Q: What does BEEF-vdW give for the Fe-Cd compound Fe₅Cd in Cmmm, No. 65?
A: The net moment is 2.03 μB/atom.

Task: estimate the DFT-PBEsol result for FeGaO3 in P63/mmc (spins 90° spiral).
Answer: net moment 0.00 μB/atom
Experimentally, FeGaO3 (orthorhombic Pc2_1n, Pna21) has a saturation moment per atom of 0.09 μB (ceramic, 5 K, vibrating sample magnetometry).

Q: What does hybrid DFT (HSE06) give for Gd2Sn2O7 in Fd-3m (+5.4% shear strain between [110] and [001])?
A: The net moment is 1.27 μB/atom.

Q: What does DFT-PBEsol give for Fe₄Sb₅O₁₃ in P1̄, No. 2 (fixed Fe₄As₅O₁₃ cell)?
A: The net moment is 0.86 μB/atom.

Task: estimate the WC result for the Fe-Ni-Al compound Fe₄NiAl₅ in P4/mmm, No. 123.
Answer: net moment 0.22 μB/atom

Task: estimate the OFR2 result for the Ni-Au compound Ni₃Au₄ in I4/mmm, No. 139 (+2.4% uniaxial strain parallel to [100]).
Answer: net moment 0.14 μB/atom

Q: What does hybrid DFT (HSE06) give for VSnO2 in R-3m?
A: The net moment is 0.49 μB/atom.

Q: What does DFT-PBEsol give for Fe4O5 in I4/m?
A: The net moment is 1.85 μB/atom.

Q: What does PBEsol+SOC give for the Mn-Ni-Mg compound MnNi₂Mg₃ in P4/mmm, No. 123 (remark: not the ground state)?
A: The net moment is 0.00 μB/atom.

Q: What does DFT-PBEsol give for Sr₂MnWO₆ (strontium manganese tungsten oxide) in P2₁/c, No. 14 ((100) biaxial strain, ε = +1.6%) (remark: not the ground state)?
A: The net moment is 0.50 μB/atom.

Q: What does PBEsol+SOC give for FeGeAl in I4mm, No. 107?
A: The net moment is 0.33 μB/atom.

Q: What does DFT-PBEsol give for Li₂MnBr₅ (lithium manganese bromide) in Cm, No. 8?
A: The net moment is 0.00 μB/atom.

Task: estimate the DFT-PBEsol result for the Al-Co compound AlCo₂ in Fd3̄m, No. 227.
Answer: net moment 0.78 μB/atom

Task: estimate the DFT-PBEsol result for the Co-Pd compound CoPd₂ in Immm, No. 71 (magnetic ordering: 90° spiral).
Answer: net moment 0.00 μB/atom

Q: What does AM05 give for LaCoNb₂O₇Br in P4/mmm, No. 123 ((001) biaxial strain, ε = +1.5%)?
A: The net moment is 0.25 μB/atom.

Q: What does SOGGA11 give for TiTaMoCo in Imm2?
A: The net moment is 0.04 μB/atom.

Task: estimate the DFT-PBEsol result for the Ru-Co-Ni compound Ru₂Co₄Ni in R3m, No. 160.
Answer: net moment 0.86 μB/atom

Q: What does r²SCAN-L give for TiCu7 in Fm-3m?
A: The net moment is 0.09 μB/atom.

Task: estimate the DFT-PBEsol result for Fe7Pd in I4/mmm.
Answer: net moment 2.27 μB/atom

Q: What does DFT (r2SCAN) give for CrFe5Al2 in I4/mmm (+1.2% uniaxial strain along [001]) (remark: doubtful: it relaxed to a cell whose proportions differ from the given one's by over 8%)?
A: The net moment is 1.52 μB/atom.

Task: estimate the DFT (r2SCAN) result for PdNi4 in C2/m.
Answer: net moment 0.67 μB/atom

Task: estimate the OFR2 result for the U-Sn compound USn in R3̄m, No. 166.
Answer: net moment 1.09 μB/atom

Q: What does DFT (LDA) give for the Ta-Ni-Co compound TaNiCo₂ in P4/mmm, No. 123?
A: The net moment is 0.13 μB/atom.

Task: estimate the DFT (r2SCAN) result for MnCu₄S₅ (manganese copper sulfide) in I4̄, No. 82 ((001) biaxial strain, ε = +2%) (remark: doubtful: the smearing may have much effect on the result).
Answer: net moment 0.11 μB/atom